First-principles data

TiPd in P4/mmm by WC -> density of states within about 0.2 eV of the Fermi energy 1.363 states/eV per atom, ⟨vF⟩ 3.446 10⁵ m/s
Sc-Co-Zn compound Sc₆CoZn₅ in Immm by r²SCAN -> E_form -0.4 eV/atom
Ca-Ir-Zn-Sn compound Ca₂Ir₄ZnSn₃ in P-4m2 by PET-OMAD-S (machine-learned potential) -> atomic volume 20 Å³/atom
Ta-Pd-Al compound TaPd₆Al in P4/mmm, +2% uniaxial strain along [001] by SG4 -> atomic volume 15 Å³/atom
indium selenide In₃Se₂ in R-3m by MS1 -> density of states within about 0.2 eV of the Fermi energy 0.239 states/eV per atom
SiSb4Se7 in P-3m1 by BEEF-vdW -> lowest optical-branch frequency at the BZ center (negative for an imaginary mode) -83.33 cm-1
Hf-Fe-Co compound Hf₃FeCo₂ in P-3m1, +6.75% shear strain between [11-20] and [1-100] by GGA-PBEsol -> density of states within about 0.4 eV of the Fermi energy 0.798 states/eV per atom, spin polarization near the Fermi level 8.63 %, maximum atom-resolved spin moment 0.759 μ_B, E(ε) − E(0) 14.39 meV atom⁻¹, shear stress 4.407 GPa
MgCd3Te4 in P-4m2 by LDA -> orientationally averaged effective hole mass (harmonic average) 0.203 mₑ
Al5P2AsSb2 in I-4m2 by HSE06 -> theoretical lowest direct band-gap energy E_dir 1.409 eV
magnesium iridium copper oxide Mg₂IrCuO₆ in R3 by PET-OMat-S (machine-learned potential) -> atomic volume 11 Å³/atom
carbonyl sulfide (COS) in R3m by r²SCAN+D3(BJ) -> atomic volume 21 Å³/atom
calcium tungstate (CaWO₄) in I4₁/a, -1.5% uniaxial strain along [001] by GGA-PBEsol -> atomic volume 13 Å³/atom; vs measured: unstrained CaWO4 (I41/a): volume 13.03 Å³/atom (diffraction)
AlBN2 in P3m1 by G0W0+BSE -> refractive index n at 589 nm with electron-hole interaction 2.268
Hg3S2Se in P-4m2, P-4m2 order with 44% unlike pairs by PBEsol+D3 -> theoretical energy band gap 0.0 eV
bismuth selenide (Bi₂Se₃) in P-3m1 by r²SCAN0 -> theoretical lowest direct band-gap energy E_dir 1.580 eV; vs measured: Bi2Se3 (tetradymite, R-3m): band gap 0.27 eV (298 K)
Ti5Pt3 in P-4m2 by EAM (force field) -> compression modulus 153 GPa